DFT results

We ran the RPA on the volume (on r2SCAN's orbitals) on triclinic Li2SbSe3 [P-1, triclinic] and found that its V0 (RPA) is 24.08 Å^3/atom.
In the lab, Na4P4O12·4H2O (P-1) shows a volume of 11.60 Å³/atom (diffraction). We ran the RPA on the volume (on PBEsol's orbitals) on triclinic Na4P4O12·4H2O [P-1, triclinic] and found that its V0 (RPA) is 11.56 Å^3/atom.